Calculated properties

At the r²SCAN level, SrCu4P3 in P4/mmm shows a volume of 15.3 Å³ per atom.
At the r2SCAN+rVV10 level, La5RhBi2 in Pnma shows a volume of 31.9 Å³ per atom.
According to HSE, Sr5Ge2N6 in C2/c has a volume of 17.4 Å³ per atom.
At the r²SCAN level, MoPt2-type VNi2 shows a volume of 11.1 Å³ per atom. In the lab, VNi2 (Immm) shows a volume of 11.57 Å³/atom (diffraction).
According to r²SCAN, Mg2CdSe3 in Cc has a volume of 27.1 Å³ per atom.
At the r2SCAN+rVV10 level, olivine-type Ca2SnS4 shows a volume of 26.4 Å³ per atom.
At the r²SCAN level, TbAgGa2 in Cmcm shows a volume of 19.3 Å³ per atom.
At the GGA-PBEsol level, ScHf in P-6m2 shows a volume of 22.2 Å³ per atom.